Computed values

Pd9AlIn2 (space group Immm) by AM05 -> DOS within ~0.4 eV of EF 0.550 states/eV per atom
Ag1 As2 In3 Se2 (space group P-4m2, #115) by DFT-PBEsol -> formation energy -0.27 eV/atom
zinc-blende aluminium phosphide (space group F-43m, #216), +2% [110] uniaxial strain by HSE06+BSE -> n_BSE(589 nm) 3.112 [observed: unstrained AlP (zincblende, F-43m): refractive index = 3 (298 K)]
Ga1 Ge1 K1 S3 Se1 (space group P1, #1) by DFT-r2SCAN -> directionally averaged hole effective mass (harmonic mean) 1.943 m0, highest Γ-point phonon frequency of the simulation cell 387.4 cm-1, alloy formation enthalpy from the I-4 parent compounds KGaGeS4 and KGaGeSe4 2.851 meV/atom
Pt3S2SeOTe2 (space group Cm) by DFT-PBEsol -> formation energy -0.34 eV/atom
Ag1 Cu1 Hf1 Mg1 Te4 (space group I-4, #82) by DFT-HSE06 -> computed Eg 1.89 eV
Ge2 S1 Se2 Sn2 Te1 (space group Pm, #6) by r2SCAN+rVV10 -> directionally averaged hole effective mass (harmonic mean) 1.355 m0, highest Γ-point phonon frequency of the simulation cell 258.1 cm-1, alloy formation enthalpy from the Pm parent compounds Sn2Ge2SSe3 and Sn2Ge2STe3 -0.699 meV/atom
Ba1 Cr1 F6 (space group R-3m, #166), under 12 GPa by DFT-PBEsol -> net spin moment 0.25 μB per atom
Ag2 In2 S3 Te1 (space group C2, #5) by DFT (LDA) (remark: doubtful: it includes the strain energy of another functional's geometry) -> formation energy -0.38 eV/atom
Cu1 Na1 S1 (space group P6_3/mmc, #194) by DFT (LDA) (remark: without LO-TO splitting) -> highest Γ-point phonon frequency 297 cm-1
Al5 C3 N1 (space group P6_3mc, #186), -1.5% (10-10) biaxial strain by HSE12s -> computed minimum direct band gap 2.320 eV
Cu2 O2 Sc1 Se2 Y1 (space group P4mm, #99) by r2SCAN+D3(BJ)-ATM -> average volume per atom 15.4 Å^3/atom
Al1 Ga1 N2 (space group P3m1, #156), under 12 GPa by DFT-PBEsol -> electron effective mass 0.26 m0
Ca1 Li2 S4 Si1 (space group I-42m, #121) by PET-MAD-S 1.6 (machine-learned potential) (remark: without LO-TO splitting) -> highest Γ-point phonon frequency 516 cm-1
Ca2 Gd1 O3 (space group P-3m1, #164) by DFT-PBEsol (remark: not the ground state) -> polycrystalline shear wave velocity 3.817 km s⁻¹, Debye temperature from elastic wave velocities 525.8 K
Pt1 Ti4 (space group R-3m, #166) by DFT-PBEsol -> (ρλ)_c 10.90 10⁻¹⁶ Ω m², Poisson's ratio from the Hill-averaged bulk and shear moduli 0.317, vL (polycrystal) 5.346 km s⁻¹, polycrystalline shear wave velocity 2.770 km s⁻¹, Debye temperature from elastic wave velocities 369.4 K
Co1 Cu10 Ni1 (space group C2/m, #12) by mBEEF -> formation energy 0.02 eV/atom
Pb4 S1 Se2 Te1 (space group Cm, #8) by DFT-r2SCAN (remark: doubtful) -> directionally averaged hole effective mass (harmonic mean) 0.152 m0
C1 Mo1 V1 (space group P2_1/m, #11) by DFT-PBEsol -> electrical resistivity at 300 K 12.9 μΩ-cm
As2 B4 P3 Sb1 (space group R3m, #160), under 6 GPa by HSE12 -> computed Eg 0.00 eV
Mo1 S2 Se6 Ti2 W1 (space group Pmm2, #25), -2% (010) biaxial strain by rVV10 -> lowest optical phonon frequency at Γ (imaginary shown as negative) 20.21 cm-1
wurtzite magnesium telluride (space group P6_3mc, #186), +0.75% (0001) biaxial strain by DFT-r2SCAN -> average volume per atom 34.0 Å^3/atom [observed: unstrained MgTe (P63mc): volume = 32.42 Å³/atom (diffraction)]
Pd2Si (space group R-3m) by MS1 -> average volume per atom 14.6 Å^3/atom [observed: Pd2Si (P-62m): volume = 13.94 Å³/atom (diffraction)]
Mg1 O5 Zn4 (space group I4/mmm, #139), +0.75% (100) biaxial strain by PET-OMAD-S (machine-learned potential) -> E(ε) − E(0) 1.075 meV/atom, mean in-plane stress (negative in compression) 2.338 GPa
Al3 As1 Sb2 (space group I-4m2, #119), +1.5% [001] uniaxial strain by DFT-PBEsol -> average volume per atom 27.2 Å^3/atom
Ag1 B1 O4 Si1 (space group I-4, #82) by MACE-MPA-0 (machine-learned potential) -> lowest optical phonon frequency at Γ (imaginary shown as negative) 95.17 cm-1
Hf2PbC (space group P63/mmc) by SOGGA -> average volume per atom 17.4 Å^3/atom
Cd2GeSiAs3P (space group P1) by DFT-PBEsol -> electron effective mass 0.04 m0
Cr1 F6 Y1 (space group R-3, #148), in the unit cell of BiCrF6 by DFT-PBEsol -> computed Eg 2.15 eV
Al3 Cu2 Y1 (space group P6/mmm, #191), sheared by +1.5% between the [0001] and [11-20] axes by DFT-r2SCAN -> mean nearest-neighbor separation 2.612 Å, min. Cu–1NN distance 2.518 Å, maximum distance from Cu to its first-shell neighbors 2.549 Å
tetragonal yttrium niobate (space group I4_1/a, #88) by SevenNet-l3i5 (machine-learned potential) -> average volume per atom 12.9 Å^3/atom [observed: YNbO4 (C2/c): volume = 12.36 Å³/atom (diffraction)]
As1 Bi3 Te6 (space group R3m, #160) by r2SCAN+D3(BJ) -> lattice parameter along the a axis 4.304 Å, cell length c 61.84 Å, mass density 7.371 g/cm3, mean nearest-neighbor separation 3.031 Å